DFT results

Q: What does DFT-PBEsol give for the (10-12) surface of BaPd in P63/mmc?
A: The work function is 2.49 eV.

Task: estimate the hybrid DFT (HSE06) result for lizardite-1T (Mg3Si2O5(OH)4).
Answer: formation energy -2.33 eV per atom
In the lab, Mg3Si2O5(OH)4 (serpentine) shows a formation enthalpy of -1043 kcal/mol (298 K).

Task: estimate the hybrid DFT (HSE06) result for Bi2Ti5O13 in #2.
Answer: theoretical least direct gap 3.87 eV and theoretical band gap with spin-orbit coupling 3.52 eV

Q: What does r²SCAN+D4 give for GaTeI in #156?
A: The formation energy is -0.48 eV per atom.

Q: What does r²SCAN+rVV10 give for InGa2AlO6 in #15?
A: The mean electron effective mass is 0.29 electron masses.

Q: What does r²SCAN+rVV10 give for Sc2CI2 in P321 (no spin)?
A: The volume is 23.6 Å³ per atom.

Q: What does DFT (r2SCAN) give for ScCu4Au(331) surface in #216?
A: The surface energy is 1.74 J/m².

Q: What does hybrid DFT (HSE06) give for RbLi2Bi3Te3S3 in #12?
A: The theoretical band gap is 1.84 eV.

Task: estimate the r²SCAN+rVV10 result for the (101) surface of BaLa24As23 in I4/mmm.
Answer: surface energy 0.82 J/m²

Task: estimate the hybrid DFT (HSE06) result for NaAgSc2O4 in P63/mmc.
Answer: theoretical band gap 4.21 eV

Q: What does PBEsol ΔSCF, scaled to measurement give for elpasolite Cs2NaLaI6?
A: The estimated energy of Ce³⁺'s lowest 4f-5d absorption is 3.41 eV.

Task: estimate the an optimally tuned hybrid (PBE-based, with a spin-orbit correction) result for KSrCaNF2 in #156.
Answer: theoretical excess of the least direct gap over the band gap, by the optimally tuned hybrid 0.04 eV

Task: estimate the DFT (r2SCAN) result for Ba5Ge2Te2 in #64.
Answer: density 5.15 g/cm³, energy above competing phases -11 meV/atom and cohesive energy 3.83 eV/atom

Task: estimate the r²SCAN+rVV10 result for NaLa2Sb2TeSeI in #129.
Answer: formation energy -1.55 eV per atom

Task: estimate the r²SCAN+rVV10 result for CoSbSe in Pmn21.
Answer: formation energy -0.33 eV per atom

Task: estimate the r²SCAN+rVV10 result for gallium antimonate in #109.
Answer: density 6.62 g/cm³, energy above competing phases -106 meV/atom and cohesive energy 4.74 eV/atom
Measurements on GaSbO4 (tetragonal, P42/mnm) find a density of 6.57 g/cm³ (powder, from lattice parameters, X-ray density).

Task: estimate the DFT (r2SCAN) result for Pb3Pt2Sn5O20(100) surface in #65.
Answer: surface energy 1.19 J/m²

Q: What does DFT (r2SCAN) give for LaYTeO6 in #19?
A: The elongation of the equilibrium shape is 1.1, the flatness of the equilibrium shape is 1, the share of the equilibrium shape on its main form of face is 26 %, the mean surface energy of the equilibrium shape is 1.09 J/m², the formation energy of a 5 nm particle is -2.614 eV per atom and the sphericity of the equilibrium shape is 0.94.

Q: What does DFT (r2SCAN) give for Ni2AlSi(10-13) surface in #194 (ISPIN = 1)?
A: The surface energy is 1.95 J/m².

Q: What does DFT (r2SCAN) give for Li2Hf3N4 in #194?
A: The net magnetic moment is 0.00 μB per atom.

Task: estimate the r²SCAN+U result for cobalt(II) iodate in #143.
Answer: theoretical least direct gap 3.25 eV

Task: estimate the DFT (r2SCAN) result for scandium aluminate in #185.
Answer: net magnetic moment 0.00 μB per atom

Q: What does DFT-PBEsol give for Cs2La3Th3Ge5Se7 in #1?
A: The formation energy is -1.27 eV per atom.

Q: What does DFT (r2SCAN) give for Ca4Ga7AlO16 in #4?
A: The shear modulus is 43 GPa and the Young's modulus is 111 GPa.

Task: estimate the r²SCAN+rVV10 result for the (001) surface of Rb4Na3LiCa8I24 in Cm.
Answer: surface energy 0.08 J/m²

Q: What does DFT (r2SCAN) give for the (001) surface of Ba3Pb2O3 in P4/nmm (remark: on the BaO side of (001), nearest to Ba and O)?
A: The barrier to splitting adsorbed H2 in r2SCAN is 0.14 eV, the barrier to splitting gaseous H2 in r2SCAN is 0.05 eV and the transition-state energy for splitting H2 in r2SCAN is 0.05 eV.

Q: What does r²SCANh give for Cu23ZnAs7PoS32 in #8?
A: The formation energy is -0.31 eV per atom.

Q: What does DFT (r2SCAN) give for Sr3SnO(11-21) surface in #194?
A: The work function is 2.59 eV.

Task: estimate the DFT (r2SCAN) result for YMgBePN4 in #82.
Answer: density 4.23 g/cm³, energy above competing phases 74 meV/atom and cohesive energy 5.29 eV/atom

Q: What does DFT (r2SCAN) give for V2Ag2C(0001) surface in #164?
A: The surface energy is 0.99 J/m².

Task: estimate the DFT (r2SCAN) result for Pd3Hg in #65.
Answer: density 13.36 g/cm³, cohesive energy 3.31 eV/atom and states at Fermi level 0.85 per eV per atom

Task: estimate the DFT (r2SCAN) result for W4O13 in #1.
Answer: density 5.80 g/cm³, energy above competing phases 22 meV/atom and cohesive energy 6.20 eV/atom